With PET-MAD-S 1.6 (machine-learned potential), we obtain for Ga$_{2}$Pd (space group #140) (remark: without LO-TO splitting) a top zone-centre optical mode of 254 cm-1.

Calculations on NiCrBaAs$_{2}$ (space group #119) with optPBE-vdW yield an atomic volume of 21 A^3/atom.

Calculations on Al$_{3}$SrSi (space group #107) with PBEsol+D3(BJ) yield an E$_{form}$ of -0.3 eV atom⁻¹.

Calculations on AuBa$_{2}$P (space group #225) with GGA-PBEsol yield a calculated minimum direct band gap of 0.747 eV.

Calculations on Sb4SSeTe4 (space group Pm, no. 6) with rVV10 yield a softest optical mode frequency at q = 0 (negative if unstable) of 21.15 cm-1.

With PET-OMat-S (machine-learned potential), we obtain for Y4FeRuNi2 (space group I4/mmm) (-2.25% biaxial strain in the (110) plane, other dimensions held) (remark: without LO-TO splitting) a top zone-centre optical mode of 220 cm-1.

With EAM (force field), we obtain for TaTi$_{5}$ (space group #2) a bulk modulus of 119 GPa.

With r2SCAN meta-GGA, we obtain for Cu$_{3}$Pt (space group #166) a softest optical mode frequency at q = 0 (negative if unstable) of 66.39 cm-1.

With sX-LDA, we obtain for CuLaSeTe (space group #166) a calculated band-gap energy of 1.4 eV.

With r²SCAN+D4+SOC, we obtain for Ga$_{6}$PSb$_{5}$ (space group #25) (remark: doubtful: it includes the strain energy of another functional's geometry) an E$_{form}$ of -0.2 eV atom⁻¹.

Calculations on Pt$_{5}$Zn (space group #12) with GGA-PBEsol yield a bulk modulus of 258 GPa.

With DSH, we obtain for Au$_{2}$BrI (space group #113) (P = 2 GPa) a calculated band-gap energy of 2.7 eV.

With r²SCAN+D3(BJ), we obtain for LuFClI (space group #160) (constrained to the LaFClI lattice) a softest optical mode frequency at q = 0 (negative if unstable) of 13.32 cm-1.

Calculations on ZnIr$_{2}$Zr (space group #225) (constrained to the ZrCu$_{2}$Zn lattice) with DFT-LDA yield a mean density of states in a window of roughly ±0.2 eV centred on E$_{F}$ of 0.097 states/eV per atom.

With r²SCAN+rVV10, we obtain for InSn (space group Pm-3m) an atomic volume of 26 A^3/atom.

With MACE-MPA-0 (machine-learned potential), we obtain for GaInSe$_{3}$ (space group #194) an elastic modulus C$_{44}$ of 19.32 GPa and a Poisson's ratio (Voigt–Reuss–Hill average) of 0.411.

Calculations on NbRhGe (space group F-43m) (+0.5% uniaxial strain along [110]) with DFT-LDA yield a calculated minimum direct band gap of 0.916 eV.

With HSE06 hybrid DFT, we obtain for SnBa$_{2}$SbO$_{6}$ (space group #225) (remark: doubtful: it includes the strain energy of another functional's geometry) an E$_{form}$ of -2.2 eV atom⁻¹.

Calculations on BiKTe$_{2}$ (space group #160) with GGA-PBEsol (remark: doubtful) yield a κ$_{L}$,c(300 K) of 1.102 W/m-K.

With r2SCAN meta-GGA, we obtain for Y3PtNi2 (space group P4/mmm) (remark: without LO-TO splitting) a top zone-centre optical mode of 189 cm-1.

With CAM-B3LYP, we obtain for yttrium niobate (space group #13) (P = 5 GPa) a calculated minimum direct band gap of 8.603 eV. In the lab, YNbO4 (monoclinic fergusonite, C2/c) at ambient pressure shows a band gap of 4.56 eV (powder, 300 K, diffuse reflectance).

Calculations on SnMgCuAgTe$_{4}$ (space group #82) (+1% [001] uniaxial strain) with GGA-PBEsol yield an atomic volume of 31 A^3/atom.

With HSE06 hybrid DFT, we obtain for GaSnKF$_{6}$ (space group #149) an electron effective mass m* of 0.68 m_0.

Calculations on Cs$_{4}$Si$_{2}$As$_{3}$P (space group #8) with HSE06 hybrid DFT yield a bulk modulus of 16 GPa.